Simulation summary

Compound; Symmetry; System; Functional; Remark; Result; experiment
rhombohedral In4TlI5; R-3m; -; vdW-DF3-opt2; -; calculated band gap 1.45 eV; -
monoclinic Mg4Se2I3Br; Cm; -; r²SCAN+D3(BJ)-ATM; -; formation energy -1.52 eV/atom; -
Cd5Cu; Pmmm; -; SCAN+rVV10; doubtful: it includes the strain energy of another functional's geometry; energy relative to the P4/mmm structure -11.21 meV/atom; -
monoclinic Mo2ZrO8; C2/m; ε_[001] = +0.8%, uniaxial; vdW-DF-cx; -; mean electron effective mass 0.97 m_e; -
tetragonal CuFr2Cl5; P4/mmm; -; r2SCAN meta-GGA; -; volume 34.3 Å³/atom; -
hexagonal AlTa12Si5C6; P-62m; -; PET-OMAD-S (machine-learned potential); -; lowest optical phonon at the zone centre (negative if imaginary) 73.32 cm⁻¹; -
monoclinic TaLaSr2O6; C2/m; -3% (001) biaxial strain; DD-r²SCANH; -; calculated smallest direct gap 6.146 eV; -
rock-salt InAs; -; at 4 GPa; DFT (PBEsol); -; volume 21.5 Å³/atom; InAs (F-43m) at ambient pressure: volume 27.79 Å³/atom (diffraction)